[MS0] NiAg2CuO4 (P2/m): magnetic moment = 0.34 Bohr magnetons per atom
[GGA-PBEsol] NpCl3 (P6_3/m), uniaxial [0001] strain of +1.5%: magnetic moment = 1.00 Bohr magnetons per atom
[HSE] UCs2Cl6 (P-3m1): magnetic moment = 0.22 Bohr magnetons per atom
[rev-vdW-DF2] CoNi4Nb (F-43m): magnetic moment = 0.30 Bohr magnetons per atom
[HSE] Cu2UP2O10 (C2/m), (010) plane strained biaxially by +2%: magnetic moment = 0.00 Bohr magnetons per atom
[r²SCAN] Al4AgCoRu3 (Fmm2), (001) plane strained biaxially by +3.6%: magnetic moment = 0.31 Bohr magnetons per atom
[GGA-PBEsol] PdPtCo2 (Pmmm): magnetic moment = 1.10 Bohr magnetons per atom
[GGA-PBEsol] Ni5Fe4 (I4/m): magnetic moment = 1.49 Bohr magnetons per atom
[HSE] LaV2O6 (C2/m): magnetic moment = 0.11 Bohr magnetons per atom
[LDA] FeW2B2 (P4/mbm), +1.5% uniaxial deformation along [001], cell otherwise fixed: magnetic moment = 0.29 Bohr magnetons per atom
[LDA] LiNi5P (P4/mmm), +4.5% uniaxial deformation along [110], cell otherwise fixed: magnetic moment = 0.00 Bohr magnetons per atom
[PBEsol+SOC] Co4Ti3 (I4/mmm): magnetic moment = 0.71 Bohr magnetons per atom
[HSE] NiCo3Ru3 (I4mm), (001) plane strained biaxially by -4.5% (remark: doubtful: the cells may be in different spin or electronic states, so their differences needn't come from the stated change): magnetic moment = 1.21 Bohr magnetons per atom
[LDA] GdAlH6 (R-3m): magnetic moment = 0.88 Bohr magnetons per atom
[SCAN+rVV10] MoGeO4 (Pmmm): magnetic moment = 0.21 Bohr magnetons per atom
[LDA] Nb3CuFe2 (P4/mmm): magnetic moment = 0.32 Bohr magnetons per atom
[HSE] SnCuU (P6_3/mmc), (0001) plane strained biaxially by +2%: magnetic moment = 0.96 Bohr magnetons per atom
[PBEsol+SOC] PdFe3 (P2/m): magnetic moment = 2.10 Bohr magnetons per atom
[vdW-DF-cx] RhK2CsO2 (I4/mmm), (001)-plane biaxial strain: +3%, cell clamped out of plane: magnetic moment = 0.33 Bohr magnetons per atom
[HSE] PdErAs (F-43m), in the ErPdSb lattice: magnetic moment = 1.00 Bohr magnetons per atom
[BEEF-vdW] Ni4In (Immm), in the PtNi4 lattice: magnetic moment = 0.20 Bohr magnetons per atom
[HISS] Fe3B (Pnma): magnetic moment = 1.93 Bohr magnetons per atom
[HSE12] Al5NiTaTi (P4/mmm): magnetic moment = 0.43 Bohr magnetons per atom
[HSEsol] SnFe3 (P6_3/mmc): magnetic moment = 2.13 Bohr magnetons per atom; vs experimental value: saturation moment per atom 1.7 μB (single crystal, 2 K, SQUID magnetometry)